formula & symmetry & method & volume per atom [Å³ per atom] & experimental value \\
\hline
ZnPt12O16 & Fm-3 & r2SCAN & 12.3 & - \\
tetragonal In$_{3}$AuPd$_{4}$ & P4/mmm & r2SCAN & 17.0 & - \\
orthorhombic Ga$_{2}$Pt$_{2}$Mn & Pmmn & r2SCAN & 16.4 & - \\
Cs2Co2Cl7 & C2/m & r2SCAN+U+rVV10 & 30.5 & - \\
orthorhombic BiIn & Immm & r2SCAN+rVV10 & 29.3 & BiIn (P4/nmm): volume 29.88 Å³/atom (diffraction) \\
Sr12Ga6Al & Im-3 & r2SCAN & 37.0 & - \\
tetragonal ZnCu$_{8}$ & I4/mmm & r2SCAN & 11.7 & - \\
PbCd5Cl12 & C2/m & r2SCAN+rVV10 & 25.6 & - \\
orthorhombic RuMoTi$_{3}$ & Cmcm & r2SCAN & 15.6 & - \\
orthorhombic MnCa$_{5}$N$_{5}$ & Pbcm & r2SCAN & 15.1 & - \\
KTlSiTe2Se & C2/m & r2SCAN+rVV10 & 33.9 & - \\
orthorhombic NiBa$_{4}$ & Fdd2 & r2SCAN & 52.4 & - \\